DFT results

tetragonal LiAg3Cl4 (No. 121) by DFT (r2SCAN) → reciprocal of the direction-averaged inverse hole effective mass 1.706 m0
CaAs2 (P21/m) by SevenNet-0 (machine-learned potential) (remark: doubtful: it relaxed to a cell whose proportions differ from the given one's by over 8%; without LO-TO splitting) → ω_max(Γ) 232 cm^-1
hexagonal W2N (No. 194), oxygen-on-nitrogen substitution, 1 in 8 by DFT (PBEsol) → average DOS within approximately ±0.4 eV of the Fermi level 0.571 states/eV per atom
Ni2AlP (P21/c), (010) surface, 5.4 Å film by r2SCAN+rVV10 → calculated energy band gap 0.0 eV
rhombohedral Ba2PdGe (No. 160), (11-20) facet, 4.5 Å film by DFT (PBEsol) → surface energy 0.6 J m-2
alpha-Sn (Fd-3m), W substituting for Sn, 1 in 32 by DFT (PBEsol) (remark: doubtful: a missing or small moment may come from starting with too little spin, or none) → average DOS within approximately ±0.4 eV of the Fermi level 0.268 states/eV per atom
Nb2Co7, (001) film, about 12 Å thick, with Ru for the outermost Co by DFT (PBEsol) → calculated energy band gap 0.0 eV
orthorhombic HfPdSi (No. 62) by DFT (r2SCAN) → length of lattice vector a 6.580 Å, unit cell dimension b 3.861 Å, unit-cell edge length c 7.568 Å [experimental value: a = 6.57, b = 3.874, c = 7.565 Å (diffraction, on the paper's own axes)]
orthorhombic Sr2ZnPAs (No. 36), (110) facet, 16.3 Å film by optB88-vdW → EA 2.3 eV
Zr2TaRh (P4/mmm), Hf substituting for Ta, 1 in 8 by rev-vdW-DF2 → average DOS within approximately ±0.4 eV of the Fermi level 0.905 states/eV per atom
orthorhombic La2PdAs (No. 63), (110) facet, 8.1 Å film by vdW-DF-cx → work function 1.9 eV
Sc2S2Se (Immm), (100) surface, 7.4 Å film by GAM → calculated Eg^dir 1.435 eV
TeAsCl, neutral vacancy on the chlorine sublattice in a sheet, 36-atom cell by DFT (r2SCAN) (remark: doubtful) → ionization potential (IP) 5.7 eV
tetragonal Pt4Pd3Sb (No. 139), (100) facet, 7.9 Å film by DFT (r2SCAN) → average DOS within approximately ±0.2 eV of the Fermi level 1.071 states/eV per atom
LaCoPO, (100) film, about 10 Å thick, with Y for the outermost La by hybrid DFT (HSE06) → calculated energy band gap 0.0 eV
cubic WCr3 (No. 225), (110) facet, 10.3 Å film by WC+SOC → work function 4.8 eV
RbTiSe2, (001) film, about 8 Å thick (on the ordered crystal's own axes) by SCAN+rVV10 → magnetic moment per atom 0.2 μB per atom
orthorhombic WMo2Si6 (No. 69), (001) facet, 13.6 Å film by HSE12+SOC → work function 4.0 eV
monoclinic Ti2TeSe6 (No. 12), sheet, 3 layers by MS-B86bl → EA 5.0 eV
rhombohedral BaCoF6 (No. 166), (11-20) facet, 3.6 Å film by r2SCAN+SOC → ionization potential (IP) 8.5 eV
monoclinic BiInSb2Te6 (No. 6), sheet, 2 layers by DFT-LDA (remark: doubtful) → EA 4.8 eV
tetragonal Ba2SrIn (No. 82), (100) facet, 14.1 Å film by hybrid DFT (HSE06) (remark: doubtful: it includes the strain energy of another functional's geometry) → surface energy 0.3 J m-2
orthorhombic In2Ga3Al2Sb7 (No. 44) by DFT (r2SCAN) → calculated widest band gap in the vicinity of the Fermi level 0.514 eV, calculated highest occupied to lowest unoccupied eigenvalue gap 0.514 eV
Pt2Co4Ni3IrAl10 (Cm) by DFT (r2SCAN) (remark: doubtful) → volume per atom 13 Å³/atom